Calculated properties

crystal  space group  system  functional  remark  result  experiment
YNiAl  P-62m, hexagonal  -  B3LYP  -  mean atomic volume 18.6 Å3/atom  -
Cr  Im-3m  -  optB86b-vdW  -  a-axis length 2.839 Å  a = 2.885 Å (bcc)
cubic EuF2  -  -  RPBE  without LO-TO splitting  highest optical phonon frequency at Γ 250 cm^-1  -
KBaB5O9  P21/c, monoclinic  -  revPBE  -  mean atomic volume 13.6 Å3/atom  volume 12.29 Å³/atom (296 K, diffraction)
GdFeO3  Pnma, orthorhombic  -  r2SCAN+U  -  calculated smallest valence-to-conduction band separation at the same k-point 2.69 eV  band gap 2.21 eV (powder, UV-vis absorption)
chalcopyrite ZnGeP2  I-42d, tetragonal  -  r2SCAN  -  high-frequency dielectric constant ε∞ 10.6  electronic permittivity 10.07 (chalcopyrite)
Cr2N  P-31m, trigonal  -  RPBE  in its own antiferromagnetic order  magnetization M 0.00 μ_B/atom  -
Nb4AlC3 MAX phase  -  -  optB86b-vdW  -  mean atomic volume 12.9 Å3/atom  -
hcp Tc  P63/mmc, hexagonal  -  HSEsol  -  effective isotropic shear modulus μ 138 GPa; orientation-averaged Young's modulus 366 GPa; aggregate Poisson's ratio 0.331; stiffness matrix element C11 578 GPa; stiffness matrix element C12 287 GPa; stiffness matrix element C13 216 GPa  shear modulus 123 GPa (hcp, polycrystal, 298 K), Young's modulus 328 GPa (hcp, polycrystal, 78 K), Poisson's ratio 0.316 (hcp, polycrystal, 78 K)
Ag2PdO2  Immm, orthorhombic  -  r2SCAN  -  a-axis length 3.010 Å; lattice constant b 4.554 Å; lattice constant c 9.938 Å  a = 3.008 Å (X-ray powder diffraction, on the paper's own axes)
smithsonite (ZnCO3)  R-3c, rhombohedral  -  r2SCAN0  -  calculated smallest valence-to-conduction band separation at the same k-point 8.14 eV  -
sanmartinite (ZnWO4)  -  -  r2SCAN+D4  -  highest vibrational frequency at Γ including longitudinal-transverse optical splitting 906 cm^-1  -
Pt5Se4  P21/c  -  rVV10  -  a-axis length 6.752 Å; lattice constant b 4.742 Å; lattice constant c 11.456 Å; beta 101.50 °  a = 6.577, b = 4.61, c = 11.122 Å (X-ray diffraction, on the paper's own axes)
Au2HfAl  Fm-3m, cubic  -  r2SCAN  -  a-axis length 6.563 Å  a = 6.55 Å (Cu2AlMn type, from two-phase alloy of this nominal composition, X-ray powder diffraction)
1T-VSe2  P-3m1, trigonal  -  revTPSS  -  bulk modulus 28 GPa  bulk modulus 46.5 GPa (1T trigonal, 300 K, high-pressure powder x-ray diffraction)
cubic RbBH4  F-43m  -  PBE+D3  -  stiffness matrix element C33 35.5 GPa; stiffness matrix element C44 5.3 GPa; stiffness matrix element C66 5.3 GPa  -
gamma-Ag2WO4  Fd-3m, cubic  -  RPBE  -  a-axis length 9.690 Å  a = 9.335 Å (powder X-ray diffraction)
half-Heusler HoNiSb  -  -  OFR2  4f levels left out  calculated smallest valence-to-conduction band separation at the same k-point 1.29 eV  -
cristobalite-type BPO4  I-4, tetragonal  -  optB88-vdW  -  mean atomic volume 10.5 Å3/atom  volume 10.38 Å³/atom (diffraction)
Ni2MnIn  Fm-3m  -  PBE  -  magnetization M 1.07 μ_B/atom  saturation moment per atom 1.085 μB (low-temperature magnetization)
spinel FeV2O4  -  -  LDA  -  calculated VBM–CBM gap 0.00 eV  -
Magnéli phase V5O9  -  -  r2SCAN+rVV10  -  spin moment per V atom 1.28 μ_B  -
wurtz-stannite Cu2CdSiS4  -  -  optB86b-vdW  -  a-axis length 7.618 Å; lattice constant b 6.444 Å; lattice constant c 6.255 Å  a = 7.6, b = 6.48, c = 6.25 Å (diffraction, on the paper's own axes)
YB6  Pm-3m, cubic  -  MS2  -  longitudinal sound speed 8.83 km/s; shear wave velocity 4.72 km/s; Debye temp. 662 K  Debye temperature 570 K (diffraction, x-ray)
BiPS4  Ibca  on the r2SCAN+rVV10 structure  PBE0  -  calculated VBM–CBM gap 2.95 eV  -
Ti2SnC MAX phase  P63/mmc  -  r2SCAN+D4  -  effective isotropic shear modulus μ 103 GPa; orientation-averaged Young's modulus 251 GPa; aggregate Poisson's ratio 0.220; stiffness matrix element C11 286 GPa; stiffness matrix element C12 87.9 GPa; stiffness matrix element C13 77.9 GPa  shear modulus 83.9 GPa, Young's modulus 207.4 GPa, Poisson's ratio 0.24
orthorhombic SiSe2  Ibam  -  BEEF-vdW  -  a-axis length 6.137 Å; lattice constant b 10.909 Å; lattice constant c 5.928 Å  a = 6.003 Å (quoted from Pearson's Handbook, on the paper's own axes)
Ce2O3  P-3m1, trigonal  -  HSEsol  -  mean atomic volume 15.3 Å3/atom  Ce2O3 (P321): volume 15.80 Å³/atom (diffraction)
K2Hg3Sn2S8  Aea2  -  LAK  -  calculated smallest valence-to-conduction band separation at the same k-point 2.30 eV  -
zincblende InSb  -  -  r2SCAN  -  mean atomic volume 35.2 Å3/atom  volume 33.85 Å³/atom (diffraction)
CaTi2O4-type MgCr2O4  -  -  revPBE  -  stiffness matrix element C33 325 GPa; stiffness matrix element C44 109 GPa; stiffness matrix element C66 100 GPa  -
BaMnO3  P63mc  -  revPBE+D3  -  mean atomic volume 13.6 Å3/atom  BaMnO3 (P63/mmc): volume 13.03 Å³/atom (diffraction)